Calculated properties

Crystal  Symmetry  Case  Method  Remark  Calculated smallest direct gap [eV]  measured
HfZr2TiO8  Amm2  -  HSEsol  -  4.471  -
calcium difluoride  Fm-3m  -  PBE0@PBE  -  10.51  smallest direct gap = 12.1 eV (far-UV reflectance)
InGaPSb  Pmm2  +2.4% biaxial strain in the (100) plane  MS2  doubtful: the gap is so narrow that the bands may be crossed or inverted  0.211  -
Sc2InN3  P-3m1  -  PBEsol  -  2.130  -